{"compound": "SrMgPdGe2", "space_group": "No. 119", "system": "(100) facet, t_film = 6.4 Å", "method": "HSE06 hybrid DFT", "theoretical bandgap [eV]": 0.0}
{"compound": "Mo4MnB2Si", "space_group": "No. 69", "method": "GGA-PBEsol", "remark": "not the ground state", "lattice constant a [angstrom]": 8.300, "b-axis lattice constant [angstrom]": 8.300, "lattice constant c [angstrom]": 11.01}
{"compound": "Ba2Ag4Zn3Ga", "space_group": "No. 115", "system": "neutral silver monovacancy (V_Ag) (site 2 of 3), 30-atom simulation cell, with respect to the elemental phases", "method": "vdW-DF2", "remark": "doubtful: it includes the strain energy of another functional's geometry", "defect formation energy [eV]": 0.1}
{"compound": "Na2TeI6", "space_group": "No. 148", "method": "r²SCAN+D3(BJ)", "volume per atom [Å³/atom]": 39}
{"compound": "Ta3Ni4", "space_group": "No. 139", "system": "(100) facet, t_film = 4.7 Å", "method": "r2SCAN meta-GGA", "electronic density of states near the Fermi level (within about 0.2 eV) [states/eV per atom]": 1.101}
{"compound": "InGaN2", "space_group": "Pm", "system": "Zn substituting for In (site 2 of 3), 1 in 6", "method": "r²SCAN+SOC", "theoretical widest DOS gap near the Fermi level EF [eV]": 0.720, "theoretical energy gap between occupied and unoccupied states [eV]": 0.000, "observed": "In0.5Ga0.5N (alloy, wurtzite, P63mc): band gap 1.75 eV (film, 295 K, optical absorption)"}
{"compound": "HfNb2Mo3N6", "space_group": "P312", "system": "W substituting for Nb (site 2 of 2), 1 in 6", "method": "HSE06 hybrid DFT", "remark": "doubtful: it includes the strain energy of another functional's geometry", "ΔE_sub [eV]": 1.9}
{"compound": "M-fergusonite lutetium orthoniobate", "system": "ruthenium-for-niobium substitution (Ru_Nb), Ru doping level: 12.5%", "method": "r²SCAN+rVV10", "total spin magnetic moment of the cell [Bohr magnetons]": 1, "highest spin moment of any atom [Bohr magnetons]": 0.536}
{"compound": "VNi5", "space_group": "No. 12", "system": "(110) facet, t_film = 9.4 Å", "method": "HSE06 hybrid DFT", "remark": "doubtful: it includes the strain energy of another functional's geometry", "surface formation energy [J/m2]": 2.6}
{"compound": "Mo6C2AsP", "space_group": "Amm2", "method": "GGA-PBEsol", "electronic density of states near the Fermi level (within about 0.4 eV) [states/eV per atom]": 0.703, "frequency of the highest optical mode at Γ in the computed cell [1/cm]": 727.1}
{"compound": "Zr3SiO8", "space_group": "No. 121", "system": "fluorine-for-oxygen substitution (F_O) (4-fold site), site fraction 1/32", "method": "r2SCAN meta-GGA", "total spin magnetic moment of the cell [Bohr magnetons]": 1, "highest spin moment of any atom [Bohr magnetons]": 0.376}
{"compound": "cesium hexachloroselenate(IV) (Cs2SeCl6)", "space_group": "No. 225", "system": "(110) facet, t_film = 14.5 Å", "method": "MS0", "ionization energy [eV]": 6.8}
{"compound": "MgCdHg2S4", "space_group": "I-42m", "method": "GGA-PBEsol", "remark": "doubtful", "average ε∞": 7.461, "directionally averaged long-wavelength refractive index": 2.732}
{"compound": "Nb14ZnSn", "space_group": "No. 123", "system": "neutral niobium monovacancy (V_Nb) (site 5 of 5), supercell size: 32 atoms", "method": "r²SCAN+D3(BJ)-ATM", "electronic density of states near the Fermi level (within about 0.4 eV) [states/eV per atom]": 0.988}
{"compound": "AcCdAsO", "space_group": "No. 129", "method": "r2SCAN meta-GGA", "CBM effective mass [m₀]": 0.17}
{"compound": "dirubidium tetrachlorochromate (Rb2CrCl4)", "space_group": "No. 139", "system": "(100) facet, t_film = 9.9 Å", "method": "HSE06 hybrid DFT", "remark": "doubtful", "electron affinity [eV]": 2.9}
{"compound": "La2Co2Si", "space_group": "No. 166", "system": "neutral silicon monovacancy (V_Si), 35-atom simulation cell, with respect to the elemental phases", "method": "GGA-PBEsol", "defect formation energy [eV]": 3.8}
{"compound": "Au3Cu13", "space_group": "No. 38", "system": "neutral gold monovacancy (V_Au) (next to 1 Au and 11 Cu), Au-rich limit, 32-atom supercell", "method": "SevenNet-0 (machine-learned potential)", "defect formation energy [eV]": 1.0}
{"compound": "Co3Al3Si", "space_group": "No. 166", "system": "neutral native silicon interstitial (Si_i), supercell size: 28 atoms", "method": "r2SCAN meta-GGA", "electronic density of states near the Fermi level (within about 0.4 eV) [states/eV per atom]": 0.371, "spin polarization ratio near the Fermi energy [%]": 6.70, "highest spin moment of any atom [Bohr magnetons]": 0.699}
{"compound": "CsRbPtC2", "space_group": "No. 156", "system": "neutral native carbon interstitial (C_i), supercell size: 30 atoms", "method": "HSE06 hybrid DFT", "remark": "doubtful", "theoretical widest DOS gap near the Fermi level EF [eV]": 0.828, "theoretical energy gap between occupied and unoccupied states [eV]": 0.828}
{"compound": "BaZrO3", "space_group": "I4/mcm", "system": "C substituting for O (6-fold site), 16.7% C", "method": "WC", "total spin magnetic moment of the cell [Bohr magnetons]": 1.999, "highest spin moment of any atom [Bohr magnetons]": 1.206}
{"compound": "In6AlP5Sb2", "space_group": "P1", "system": "As substituting for Sb (site 1 of 2), 1 in 4", "method": "TM", "remark": "doubtful: it includes the strain energy of another functional's geometry", "ΔE_sub [eV]": -0.5}
{"compound": "LuCuAl", "space_group": "No. 189", "system": "(10-10) facet, t_film = 12.1 Å", "method": "GGA-PBEsol", "surface formation energy [J/m2]": 1.8}
{"compound": "BaBF5", "space_group": "No. 31", "system": "silicon-for-boron substitution (Si_B), site fraction 1/4", "method": "HSE06 hybrid DFT", "theoretical widest DOS gap near the Fermi level EF [eV]": 4.735, "theoretical energy gap between occupied and unoccupied states [eV]": 3.169, "total spin magnetic moment of the cell [Bohr magnetons]": 1, "highest spin moment of any atom [Bohr magnetons]": 0.159}
{"compound": "Co2Pt3", "space_group": "I4/mmm", "system": "(110) surface, 5.7 Å film", "method": "r2SCAN meta-GGA", "remark": "doubtful: it includes the strain energy of another functional's geometry", "surface formation energy [J/m2]": 2.2}
{"compound": "La2PdZnAs2O2", "space_group": "No. 115", "system": "tin-for-arsenic substitution (Sn_As), site fraction 1/8", "method": "vdW-DF3-opt2", "remark": "doubtful: it includes the strain energy of another functional's geometry", "ΔE_sub [eV]": 0.4}
{"compound": "Cu3Si2", "space_group": "No. 166", "method": "PET-OMat-S (machine-learned potential)", "ΔHf [eV per atom]": 0.1}
{"compound": "Sc4Ir3Ag", "space_group": "No. 166", "system": "(11-20) facet, t_film = 4.6 Å", "method": "PET-OMat-S (machine-learned potential)", "surface formation energy [J/m2]": 1.3}
{"compound": "Mg8N4HF3", "space_group": "No. 166", "method": "GGA-PBEsol", "median optical excitation energy [eV]": 7.011}
{"compound": "MgHf4In5", "space_group": "No. 123", "system": "(101) facet, t_film = 9.2 Å", "method": "HSE06 hybrid DFT", "remark": "doubtful: it includes the strain energy of another functional's geometry", "surface formation energy [J/m2]": 1.4}
{"compound": "La4RhPd", "space_group": "No. 124", "system": "(101) facet, t_film = 9.5 Å", "method": "GGA-PBEsol", "work function [eV]": 2.8}
{"compound": "ordered Ga0.5Al0.5Cl2", "space_group": "No. 14", "system": "oxygen-for-chlorine substitution (O_Cl) (site 2 of 4), site fraction 1/16", "method": "SCAN+rVV10", "remark": "doubtful: it includes the strain energy of another functional's geometry", "ΔE_sub [eV]": -0.3}